First-principles data

The (11-21) face of tantalum disilicide (TaSi2) (P6_422) (outer planes as cut: TaSi2/Si/TaSi/Si at depths of 0.0/0.3/0.4/1.8 Å) was studied in RPBE//rev-vdW-DF2 (remark: not checked against measurements), where its work function φ equals 4.2 eV. In experiments on TaSi2 (P6222), the work function is 4.71 eV (298 K).

The (2 2 -1) free surface of molybdenum disilicide (MoSi2) (C11b structure, unreconstructed, vicinal to (110), second lowest-energy edge termination in PBEsol at midway chemical potentials, whose least coordinated atom is Si with 5 neighbours, stoichiometric) was studied in PBEsol (remark: not checked against measurements), where its work function φ equals 4.4 eV.

The (101) surface of IrSi (Pnma) (outer planes as cut: Ir2/Ir2/Si/Si at depths of 0.0/1.7/1.9/2.5 Å, axes: 5.6 × 3.3 × 6.3 Å) was studied in rev-vdW-DF2 (remark: not checked against measurements), where its work function φ equals 5.1 eV. In experiments on IrSi (Pnma), the work function is 5.08 eV (photoemission in UHV).

Within LDA on rescaled PBEsol geometries, the (20-23) face of ruthenium (Ru) (P6_3/mmc) (unreconstructed, terrace ending in a close pair of planes, vicinal to (10-11), lowest-energy edge termination in PBEsol, whose least coordinated atom is Ru with 7 neighbours) (remark: not checked against measurements) is found to have a work function φ of 5.1 eV. Experimentally, Ru (hcp, P63/mmc) has a work function of 4.52 eV (photoelectric).

The (3 2 -3) free surface of tungsten disilicide (WSi2) (C11b structure, unreconstructed, vicinal to (110)) was studied in LDA on rescaled PBEsol geometries (remark: not checked against measurements), where its work function φ equals 4.6 eV.

bare RuO2(110) was studied in RPBE (remark: the slab's magnetism may be an artefact), where its work function φ equals 5.3 eV.

Within RPBE//rev-vdW-DF2, the (201) surface of ScSi (Cmcm) (axes: 4.0 × 9.9 × 3.7 Å) (remark: not checked against measurements) is found to have a work function φ of 3.5 eV.

Within r2SCAN+rVV10//rev-vdW-DF2, a WAl5(10-12) slab (P6_322) (outer planes as cut: Al2/Al2/AlW/Al2 at depths of 0.0/0.5/1.0/1.5 Å) (remark: not checked against measurements) is found to have a work function φ of 4.4 eV.